Calculated properties

formula	symmetry	system	theory	remark	result	measured
CaCu2O3	No. 51	-	r2SCAN+U	-	net moment 0.0 μB per atom	-
Co2AlGe2	No. 156	-	r2SCAN+rVV10	-	net moment 0.0 μB per atom	-
CaBiTiNbO6	No. 146	-	r2SCAN meta-GGA	-	width of the hyperbolic range of photon energy 0.00 eV; chroma C* 3; lightness L* 49; redness a* 3; yellowness b* 1; least plasma energy over polarisations 2.22 eV	-
Mg8Ni3O12	No. 151	-	r2SCAN+U	the magnetic order is undecided	largest atomic moment 1.63 μB; magnetisation 0.21 T; lead of parallel spins over the best other order 0.0 meV per magnetic atom	-
LiTl2IrO6	P21/c	(010) surface	r2SCAN meta-GGA	-	surface energy 0.8 J/m²	-
Ir2Sb3	No. 194	-	DFT (PBEsol)	-	volume 21 Å³ per atom	-
Cd2ZnAs2	No. 142	temperature: 300	Boltzmann equation in r2SCAN+rVV10	-	mean width of the phonons, as a share of their frequency, in r2SCAN with dispersion forces at 300 K 8.0 %	-
Cs8Po	No. 87	-	r2SCAN meta-GGA	-	volume 102 Å³ per atom	-
Be5O5H	Cm	(130) surface	r2SCAN meta-GGA	-	surface energy 0.8 J/m²	-
Bi2NOF11	No. 1	-	the Bethe-Salpeter equation for an X-ray absorption spectrum (on r2SCAN's bands)	-	cross-section at the first peak of the O K edge by the Bethe-Salpeter equation 10.01 Mb	-
cupric molybdate-III	-	-	r2SCAN+U	-	density 5.54 g/cm³; energy above competing phases -12 meV/atom	-
Bi2Fe4O9	Pbam	-	Boltzmann equation in r2SCAN+U	-	share of the lattice thermal conductivity that is tunnelling between modes at 300 K by the Boltzmann equation in r2SCAN+U 12.00 %; mean width of the phonons, as a share of their frequency, in r2SCAN+U at 300 K 3.0 %	-
ReRuB	No. 65	-	r2SCAN meta-GGA	-	density 13.40 g/cm³; energy above competing phases 520 meV/atom; cohesive energy 6.43 eV/atom; states at Fermi level 0.97 per eV per atom	-
La3Ga2AlCr2O12	No. 142	temperature: 300	r2SCAN meta-GGA	-	share of the heat-carrying phonons' scattering that is by four-phonon collisions at 300 K by the Boltzmann equation in r2SCAN 3.3 %; free path beyond which half of the heat is carried at 300 K by the Boltzmann equation in r2SCAN 220.3 nm	-
MnCoGe2	Pnma	-	a learned potential, on a structure that the potential relaxed and DFT didn't	-	volume by a learned potential, on a structure that it relaxed and DFT didn't 14.49 Å³ per atom; formation energy by a learned potential, on a structure that it relaxed and DFT didn't -0.037 eV per atom; energy above rivals by a learned potential, on a structure that it relaxed and DFT didn't 168 meV per atom	-
AgRuO4	No. 88	-	r2SCAN meta-GGA	-	volume 13 Å³ per atom	-
Co2B (dicobalt boride)	No. 140	-	r2SCAN meta-GGA	-	volume 9 Å³ per atom	volume = 8.85 Å³/atom (diffraction)
GeAs2Se3	No. 92	-	r2SCAN+rVV10	-	shear modulus 10 GPa; Young's modulus 27 GPa	-
BaZnPF	No. 129	-	HSE06 hybrid DFT	-	calculated band gap 1.2 eV	-
Gd2CoOsB4	P21/m	-	r2SCAN meta-GGA	-	shear modulus 111 GPa; Young's modulus 274 GPa	-
LiBiCl4	No. 88	-	an optimally tuned hybrid (PBE-based)	-	tuned share of exact exchange at short range 38.0 %; spread of the Wannier function that it's tuned on 1.35 Å²	-
Cs4Pb3Ge	No. 218	-	r2SCAN+rVV10	-	shear modulus 5 GPa; Young's modulus 13 GPa	-
ZrBeSi	No. 194	spin-orbit: if heavy	r2SCAN meta-GGA	-	phonon-limited resistivity at 300 K along the best direction in r2SCAN, with any correction for spin-orbit coupling 14.10 μΩ cm; ratio of the highest to the lowest resistivity by direction in r2SCAN, with any correction for spin-orbit coupling 1.06; phonon-limited resistivity at 77 K by Ziman's formula in r2SCAN, with any correction for spin-orbit coupling 1.23 μΩ cm; rise of the phonon-limited resistivity with temperature at 300 K in r2SCAN, with any correction for spin-orbit coupling 0.437 % per K; Drude lifetime of the electrons at 300 K in r2SCAN, with any correction for spin-orbit coupling 48.9 fs; plasma energy in r2SCAN, with any correction for spin-orbit coupling 2.61 eV	-
InGa2SnO6	No. 58	-	r2SCAN, for the best-conducting or the mean polarisation	-	photon energy at which transitions between bands give an ε2 of 1 for the best-conducting or the mean polarisation 1.19 eV; energy of the lowest plasmon for the best-conducting or the mean polarisation 1.23 eV	-
RaIn4Te7	No. 7	-	r2SCAN meta-GGA	-	energy of formation -0.7 eV per atom	-
MnNiAl2	No. 51	-	r2SCAN, Reuss's bound at 300 K	-	Reuss bulk modulus at 300 K by r2SCAN 112.3 GPa	-
chalcopyrite copper aluminium disulphide	No. 122	-	r2SCAN meta-GGA	-	density 3.50 g/cm³; energy above competing phases -62 meV/atom; cohesive energy 4.32 eV/atom	density = 3.47 g/cm³ (chalcopyrite)
Ga2Al2Hf3Sn2O16	No. 12	-	r2SCAN meta-GGA	-	bulk modulus 184 GPa	-
YTcB2	No. 62	temperature: 300	r2SCAN meta-GGA	without scattering by electrons; metallic, and in good metals electrons carry most of the heat; the lattice part leaves out scattering by electrons, so may be too high	lattice thermal conductivity in its best direction at 300 K by the Boltzmann equation in r2SCAN 38.64 W/(m K); mean lattice thermal conductivity with one isotope of each element at 300 K by the Boltzmann equation in r2SCAN 36.10 W/(m K); lattice thermal conductivity along a at 300 K by the Boltzmann equation in r2SCAN 32.60 W/(m K); lattice thermal conductivity along b at 300 K by the Boltzmann equation in r2SCAN 38.64 W/(m K); lattice thermal conductivity along c at 300 K by the Boltzmann equation in r2SCAN 36.34 W/(m K)	-
ZrV2O7 (zirconium pyrovanadate)	No. 148	-	r2SCAN meta-GGA	-	energy of formation -2.9 eV per atom	-
CuCd2GaTe4	I-42m	-	HSE06+D3	-	volume 30 Å³ per atom	-
InO	I4/mmm	temperature: 300	HSE06 hybrid DFT	-	lattice thermal conductivity in its best direction at 300 K by the Boltzmann equation in HSE06 23.91 W/(m K); mean lattice thermal conductivity with one isotope of each element at 300 K by the Boltzmann equation in HSE06 22.71 W/(m K); share of the heat-carrying phonons' scattering that is by four-phonon collisions at 300 K by the Boltzmann equation in HSE06 5.8 %; free path beyond which half of the heat is carried at 300 K by the Boltzmann equation in HSE06 117.8 nm; lattice thermal conductivity along a at 300 K by the Boltzmann equation in HSE06 23.91 W/(m K); lattice thermal conductivity along b at 300 K by the Boltzmann equation in HSE06 23.91 W/(m K)	-